{"formula": "InAl5As4P2", "sg": "P3m1", "case": "at 2 GPa", "xc": "DFT-PBEsol", "average volume per atom [Å3/atom]": 22}
{"formula": "TaMo15", "sg": "Pm-3m", "case": "+1% biaxial strain in the (001) plane", "xc": "DFT-HSE06", "average volume per atom [Å3/atom]": 16}
{"formula": "iron silicide FeSi2", "sg": "Cmce, No. 64", "case": "(100)-plane biaxial strain: -1.5%", "xc": "PET-MAD-S 1.6 (machine-learned potential)", "average volume per atom [Å3/atom]": 12, "observed": "unstrained FeSi2 (Cmce): volume 12.54 Å³/atom (diffraction)"}
{"formula": "ordered Cs0.25Li0.75TaO3", "sg": "Im-3, No. 204", "xc": "SevenNet-l3i5 (machine-learned potential)", "average volume per atom [Å3/atom]": 12}
{"formula": "scandium oxide Sc2O3", "sg": "R-3c, No. 167", "xc": "CHGNet 0.3.0 (machine-learned potential)", "average volume per atom [Å3/atom]": 12, "observed": "Sc2O3 (Ia-3): volume 11.96 Å³/atom (diffraction)"}
{"formula": "1T-NbSe2", "sg": "P-3m1, No. 164", "case": "uniaxially strained by +1.2% along [11-20]", "xc": "r2SCAN+D3(BJ)", "average volume per atom [Å3/atom]": 22, "observed": "unstrained NbSe2 (P-6m2): volume 22.24 Å³/atom (diffraction)"}
{"formula": "Ni-In compound NiIn4", "sg": "Im-3m, No. 229", "xc": "PET-OMat-S (machine-learned potential)", "average volume per atom [Å3/atom]": 24}
{"formula": "PbZn2O3", "sg": "Immm", "case": "at 2.5 GPa", "xc": "AM05", "average volume per atom [Å3/atom]": 12}
{"formula": "Co-V compound CoV", "sg": "Pm-3m, No. 221", "case": "uniaxially strained by +1% along [110]", "xc": "OFR2", "average volume per atom [Å3/atom]": 12}
{"formula": "ordered Hf0.25Zr0.75S0.25Te1.75", "sg": "P3m1, No. 156", "case": "(0001)-plane biaxial strain: -1.6%", "xc": "rev-vdW-DF2", "average volume per atom [Å3/atom]": 28}
{"formula": "zirconium titanium vanadium sulfide Zr2TiVS8", "sg": "P-3m1, No. 164", "case": "at 4 GPa", "xc": "SevenNet-0+D3(BJ) (machine-learned potential)", "average volume per atom [Å3/atom]": 18}
{"formula": "PtAu", "sg": "R-3m", "xc": "DFT-PBEsol", "average volume per atom [Å3/atom]": 16}
{"formula": "scandium lead tantalum oxide ScPb2TaO6", "sg": "I4/m, No. 87", "xc": "DFT-r2SCAN", "average volume per atom [Å3/atom]": 13}
{"formula": "ZrTe3", "sg": "P4/mmm", "xc": "SCAN+rVV10", "average volume per atom [Å3/atom]": 28, "observed": "ZrTe3 (P21/m): volume 28.95 Å³/atom (293 K, diffraction)"}
{"formula": "Cu2CdGeTe4", "sg": "I-4, No. 82", "case": "(001)-plane biaxial strain: -1.5%", "xc": "DFT-r2SCAN", "average volume per atom [Å3/atom]": 28}
{"formula": "Ni-Al compound NiAl4", "sg": "I4/m, No. 87", "case": "(001)-plane biaxial strain: -2.4%", "xc": "DFT-HSE06", "average volume per atom [Å3/atom]": 14}
{"formula": "Nb-Al compound NbAl8", "sg": "I4/mmm, No. 139", "xc": "DFT-HSE06", "average volume per atom [Å3/atom]": 16}
{"formula": "lead copper oxide PbCu2O3", "sg": "Pmmn, No. 59", "xc": "DFT-PBEsol", "average volume per atom [Å3/atom]": 14}
{"formula": "ZnMn2GeO6", "sg": "R3, No. 146", "xc": "PET-OMat-S (machine-learned potential)", "average volume per atom [Å3/atom]": 11}
{"formula": "Co-Cu-Ag compound CoCuAg", "sg": "I4mm, No. 107", "case": "at 8 GPa", "xc": "N12", "average volume per atom [Å3/atom]": 12}
{"formula": "aluminum telluride Al2Te3", "sg": "Imm2, No. 44", "xc": "MS1", "average volume per atom [Å3/atom]": 33}
{"formula": "AgInS2", "sg": "R-3m", "case": "at 8 GPa", "xc": "PET-MAD-S 1.6 (machine-learned potential)", "average volume per atom [Å3/atom]": 18, "observed": "AgInS2 (R-3m) at ambient pressure: volume 19.76 Å³/atom (diffraction)"}
{"formula": "Mn-Fe-Ga compound Mn2FeGa3", "sg": "P4/mmm, No. 123", "xc": "DFT-PBEsol", "average volume per atom [Å3/atom]": 13}
{"formula": "ordered In0.5Al0.5Cl3", "sg": "C2, No. 5", "xc": "rev-vdW-DF2", "average volume per atom [Å3/atom]": 24}